* pyrite-type ZnSe2 (space group Pa-3), (110) surface, 4.5 Å film: WC ionization potential 5.21 eV
* monoclinic PtSnS2Se2 (space group Pm, monoclinic), 2D form, 2-layer-thick film: HSE06@PBE (remark: doubtful) ionization potential 5.80 eV
* BaTe, (110) film, about 10 Å thick, with Cd for the outermost Ba: revTPSS ionization potential 5.71 eV
* hexagonal InTe (space group P6_3/mmc, hexagonal), 2D form, 1L: PBE+D3(BJ) ionization potential 5.47 eV
* rhombohedral BiSbSe3 (space group R3m, rhombohedral), 2D form, 1L: HSE06 (remark: doubtful) ionization potential 5.99 eV
* hexagonal ordered AlSe0.5S0.5 (space group P6_3mc, hexagonal), 2D form, 2-layer-thick film: r2SCAN+rVV10 ionization potential 6.05 eV
* monoclinic PtSnZr2S8 (space group C2/m, monoclinic), 2D form, 2-layer-thick film: LDA ionization potential 6.56 eV
* cubic SnF2(111) slab (space group Fm-3m, cubic), thickness t = 13.4 Å: PBEsol ionization potential 5.53 eV
* trigonal ordered Ga0.5Al0.5P(11-20) slab (space group P3m1, trigonal), thickness t = 7.8 Å: revPBE+D3 ionization potential 5.65 eV
* tetragonal HfSiO4(100) slab (space group P-42_1m, tetragonal), thickness t = 4.5 Å: PBE ionization potential 8.11 eV
* 2H-PbI2 (space group P-3m1, trigonal), 2D form, 1L: HSE06@PBE ionization potential 6.79 eV
* CaInAlO4 (space group R3m), (11-20) surface, 6.8 Å film: PBEsol ionization potential 5.22 eV
* Si (space group Ia-3), (001) surface, 10.0 Å film, hydrogen-capped: optB86b-vdW ionization potential 4.46 eV
* hexagonal InS (space group P6_3/mmc, hexagonal), 2D form, 1L: PBE+D3(BJ) ionization potential 6.41 eV
* α-SnO (space group P4/nmm, tetragonal), 2D form, 4-layer-thick film: optB88-vdW ionization potential 4.38 eV [observed: SnO (P4/nmm): ionisation energy = 4.65 eV (film, p-type, measured in air, photoelectron spectroscopy in air)]
* trigonal TiSiC2(11-20) slab (space group P3m1, trigonal), thickness t = 4.9 Å: HSE03 ionization potential 4.47 eV
* monoclinic ordered SnS0.25Se1.75 (space group Pm, monoclinic), 2D form, 1L: r2SCAN+D3(BJ)-ATM (remark: doubtful) ionization potential 6.37 eV
* Mg3P2 (space group P-3m1), (11-20) surface, 8.3 Å film: LAK ionization potential 4.59 eV
* rhombohedral NbBiLi2O6(11-20) slab (space group R-3, rhombohedral), thickness t = 7.9 Å: HSE06@PBE ionization potential 8.38 eV
* zincblende Si0.5Ge0.5(110) slab (space group F-43m, cubic), 9.8-Å-thick slab passivated with hydrogen: PW91+SOC ionization potential 4.55 eV
* trigonal ordered In0.5Ga0.5Sb(11-20) slab (space group P3m1, trigonal), thickness t = 6.8 Å: SCAN ionization potential 5.05 eV
* GaNbC2 (space group P63mc), (10-10) surface, 5.9 Å film: PBEsol ionization potential 3.32 eV
* zinc-blende CdS (space group F-43m), (110) surface, 18.8 Å film: PBE ionization potential 5.98 eV [observed: CdS (phase not stated): ionisation energy = 6.7 eV (single crystal, (110) face, 1x1 surface)]
* InGaAlAs3 (space group P3m1), (11-20) surface, 8.2 Å film: PBE ionization potential 4.99 eV
* GaAlSb2 (space group R3m), (11-20) surface, 8.8 Å film: PBE0@PBE ionization potential 5.32 eV
* orthorhombic GaInAsSb(100) slab (space group Pmm2, orthorhombic), thickness t = 6.6 Å: LDA ionization potential 4.76 eV
* LaYO3 (space group P21/m), (010) surface, 3.8 Å film: PBE0@PBE ionization potential 6.24 eV
* rutile TiO2(100) slab, thickness t = 11.5 Å: r²SCAN ionization potential 8.03 eV [observed: TiO2 (P42/mnm): ionisation energy = 8 eV ((110) face)]
* CsCl-type RbBr(110) slab, thickness t = 11.5 Å: PBE+D4 ionization potential 5.13 eV
* AsPTe3, neutral Te vacancy (VTe) (next to 3 P) in a sheet, simulation box of 30 atoms: LDA (remark: doubtful) ionization potential 4.26 eV
* orthorhombic Ga3AsP2(100) slab (space group Cmc2_1, orthorhombic), thickness t = 5.8 Å: HSE06@PBE ionization potential 5.93 eV
* 4H-SnS2, 2D form, 5-layer-thick film: PBE+D3(BJ) (remark: doubtful) ionization potential 6.57 eV [observed: SnS2 (P-3m1): ionisation energy = 6.44 eV (single crystal, 300 K, slight surface contamination, possible band bending, XPS)]